Within HSE06, the (110) surface of rock-salt PbSe (space group Fm-3m) (8.8 Å film) is found to have a conduction band minimum below the vacuum level of 3.4 eV. Experimentally, PbSe (Fm-3m) has an electron affinity of 4.2 eV.
Within LDA, an ultrathin sheet of portlandite CaH2O2 (3 layers) is found to have a conduction band minimum below the vacuum level of 1.1 eV.
the Mg6SiSn2(0 0 1) surface (space group Immm) (21.0 Å film) was studied in PBEsol, where its conduction band minimum below the vacuum level equals 3.9 eV.
Within PBEsol, the cubic Li2S(1 1 1) surface (6.6 Å film) is found to have a conduction band minimum below the vacuum level of 1.2 eV.
the NaNbO3(11-20) surface (space group R3c) (11.0 Å film) was studied in PBE, where its conduction band minimum below the vacuum level equals 3.8 eV.
Within PBEsol, the ClKO4(0 0 1) surface (space group Pnma) (7.3 Å film) is found to have a conduction band minimum below the vacuum level of 1.8 eV.
Within r2SCAN, the (100) surface of CaLaAlO4 (space group I4mm) (7.4 Å film) is found to have a conduction band minimum below the vacuum level of 1.3 eV.
Within PBEsol, the (110) surface of Cd2SSe (space group P4/mmm) (11.1 Å film) is found to have a conduction band minimum below the vacuum level of 5.2 eV.
Within LDA, the BPS4(1 0 0) surface (space group I-4) (5.3 Å film) is found to have a conduction band minimum below the vacuum level of 3.4 eV.
Within PW91, the ordered Hf0.5Zr0.5O2(0 0 1) surface (space group P21) (10.5 Å film) is found to have a conduction band minimum below the vacuum level of 1.6 eV.
Within HSE06@PBE, the wurtzite CdTe(11-20) surface (4.7 Å film) is found to have a conduction band minimum below the vacuum level of 3.2 eV. Measurements on CdTe (F-43m) find an electron affinity of 4.5 eV (300 K).
Within r2SCAN, the ordered Ga0.2Al0.8As(0 1 0) surface (space group Cm) (6.0 Å film) is found to have a conduction band minimum below the vacuum level of 4.9 eV.
Within PBEsol, a (110)-oriented slab of As2CdGe (about 8 Å thick (on the ordered crystal's own axes), with N for the outermost As) is found to have a conduction band minimum below the vacuum level of 4.4 eV.
A sheet of Hf3TiS8 (space group P2/m) (2 layers) was studied in PBE+D3(BJ), where its conduction band minimum below the vacuum level equals 5.6 eV.
Within HSE06@PBE, a sheet of In2SeS (space group R3m) (1 layer) (remark: doubtful) is found to have a conduction band minimum below the vacuum level of 4.3 eV.
An ultrathin sheet of In2SSe2 was studied in r2SCAN (remark: doubtful), where its conduction band minimum below the vacuum level equals 5.2 eV.
Within r2SCAN, the Al3AsPSb(0 1 0) surface (space group Cm) (8.2 Å film) is found to have a conduction band minimum below the vacuum level of 4.3 eV.
Within PBE, the rock-salt PbTe(0 0 1) surface (16.1 Å film) is found to have a conduction band minimum below the vacuum level of 3.8 eV. As measured, PbTe (Fm-3m) has an electron affinity of 4.6 eV (photoemission).
Within rev-vdW-DF2, an ultrathin sheet of MoSeTe (space group C2/m) (2 layers) is found to have a conduction band minimum below the vacuum level of 4.1 eV.
Within HSE06@PBE, the wurtzite AlAs(10-10) surface (10.4 Å film) is found to have a conduction band minimum below the vacuum level of 3.5 eV. Experiment gives AlAs (zincblende, F-43m) an electron affinity of 3.5 eV (298 K).
the CGe2Si(11-20) surface (space group P3m1) (7.2 Å film) was studied in PBE+D3(BJ), where its conduction band minimum below the vacuum level equals 4.5 eV.
Within vdW-DF-cx, an ultrathin sheet of BiSbTe3 (space group C2/m) (1 layer) is found to have a conduction band minimum below the vacuum level of 4.4 eV.
An ultrathin sheet of BiSbSe2Te (space group P2/m) (2 layers) was studied in HSE06@PBE, where its conduction band minimum below the vacuum level equals 4.5 eV.
Within r2SCAN, the AlAsIn2Sb2(11-20) surface (space group P3m1) (9.0 Å film) is found to have a conduction band minimum below the vacuum level of 3.9 eV.